Calculated properties

formula  symmetry  case  functional  result  measured
CaN₂Si  P2₁2₁2₁, orthorhombic  -  r2SCAN  incompressibility 141 GPa  -
B₃Fe₂  P6₃/mmc, hexagonal  -  r2SCAN  heat of formation 0.0 eV per atom  -
HgSe₄Ta₂₈Te₄  P4̄2m, tetragonal  -  r²SCAN+rVV10  ⟨γ⟩_Wulff 0.41 J m⁻²; fractional area of the dominant set of symmetry-equivalent faces on the Wulff polyhedron 85 %; flatness of the minimum-surface-energy crystal shape 10.77; elongation of the equilibrium crystal shape 1; degree of sphericity of the equilibrium crystal habit 0.42  -
C₄Sn₃Ta₂Ti₄  P6̄m2, hexagonal  -  r2SCAN  incompressibility 158 GPa  -
Ga₃KO₅ (011) surface  Pna2₁, orthorhombic  -  r2SCAN  surface energy per unit area 0.9 J m⁻²  -
Cs2Cd3TeS3  Pna21  -  r²SCAN+rVV10  net magnetization 0.0 μB/atom  -
MoO₃  I23, cubic  -  r²SCAN+U  average volume per atom 13 Å3/atom  MoO3 (Pnma): volume 12.69 Å³/atom (diffraction)
BiLi₃O₈Sn₂  P4₃2₁2, tetragonal  -  a learned potential, on a structure that the potential relaxed and DFT didn't  volume after relaxation with a machine-learning interatomic potential instead of DFT 11.67 Å3/atom; formation energy from a machine-learning potential on its own relaxed structure without DFT relaxation -1.829 eV per atom; MLP-predicted formation energy with respect to competing phases for a structure relaxed by the MLP only, without DFT 9 meV atom⁻¹  -
CaPtSn  P6̄2m, hexagonal  -  r2SCAN  theoretical bandgap energy 0.0 eV  -
C₄Hf₂KSe₈Ta₆ (0001) surface  P3̄m1, trigonal  slab: large  BEEF-vdW, on RPBE's structures  O adsorption energy (BEEF-vdW) 2.11 eV  -
AuErO₂  R3̄m, rhombohedral  -  r2SCAN  heat of formation -2.5 eV per atom  -
HfNbO4  P21  -  SCAN  theoretical density 8.30 g/cm3; Fermi-level density of states 0.02 per eV per atom  -
ZrW2O8  P-1  (001) surface  band alignment in G0W0 (on r²SCAN's bands)  E_vac − E_VBM at the G0W0 level 9.79 eV; one-shot GW electron affinity at the most stable facet 7.11 eV  -
TiV4O12  R-3  -  HSE06  theoretical direct band gap 3.12 eV  -
O₃SbTl  P6₃22, hexagonal  -  HSE06  theoretical bandgap energy 3.2 eV  -
C₃Lu₄  I4̄3d, cubic  -  HSE06  theoretical direct band gap 1.15 eV; theoretical band gap in the presence of spin-orbit coupling 1.12 eV  -
O₅PbSiSr  C2/c, monoclinic  -  HSE06  theoretical direct band gap 3.32 eV  -
TiInB  Cmcm  (010) surface  r2SCAN  E_vac − EF 3.7 eV  -
Lu₂O₆W  P2/c, monoclinic  Tc_Lu center  r²SCAN, against HSE06's band edges  EC − ED 1.30 eV; energy of the defect's acceptor level (E_VBM = 0) 3.67 eV; deepest defect level measured from the nearest band edge 1.87 eV  -
GeMoSi  Pnma, orthorhombic  -  LDA  heat of formation -0.4 eV per atom  -
As₂₀CaMg₉Si₁₀  P2₁, monoclinic  -  r2SCAN  modulus of rigidity 29 GPa; Young's modulus E 75 GPa  -
MgMo₂O₄  Fd3̄m, cubic  neutral V_Mo center  r²SCAN+U  change in net magnetic moment per vacancy 0.00 μ_B  -
Al₇Rh₅Sc (100) surface  Imm2, orthorhombic  -  PBEsol  surface energy per unit area 1.8 J m⁻²  -
Hf₇NaSi₇Te₇  C2/c, monoclinic  -  r2SCAN  modulus of rigidity 19 GPa; Young's modulus E 49 GPa  -
BiF₄₈In₈Sc₇  R3̄, rhombohedral  -  r²SCAN0  theoretical density 3.79 g/cm3; energy relative to competing phases 11 meV atom⁻¹  -
Lu2Y2Ge3  I213  -  r2SCAN  net magnetization 0.0 μB/atom  -
AsGeHf₂IrLu  Pmmn, orthorhombic  -  r2SCAN  average volume per atom 20 Å3/atom  -
antiperovskite AlLa₃N  Pm3̄m, cubic  -  r2SCAN  ⟨γ⟩_Wulff 0.94 J m⁻²; fractional area of the dominant set of symmetry-equivalent faces on the Wulff polyhedron 43 %; flatness of the minimum-surface-energy crystal shape 1; elongation of the equilibrium crystal shape 1; degree of sphericity of the equilibrium crystal habit 0.95; ΔEf (5 nm particle) -0.688 eV per atom  -
Ge₂O₆Ti  P4₂/mnm, tetragonal  -  r²SCAN+rVV10, without spin-orbit coupling, over all directions  CBM effective mass 1.05 m0  -
α-MnS  -  -  r2SCAN  heat of formation -1.1 eV per atom  formation enthalpy -214 kJ/mol (298 K, thermochemical tables)
D019 Co₃W  P6₃/mmc, hexagonal  -  r2SCAN  theoretical density 13.02 g/cm3; energy relative to competing phases 93 meV atom⁻¹; E_coh 5.45 eV per atom; Fermi-level density of states 0.67 per eV per atom  -
Hf₈Pd₉Sn₇  F4̄3m, cubic  -  r2SCAN  heat of formation -0.7 eV per atom  -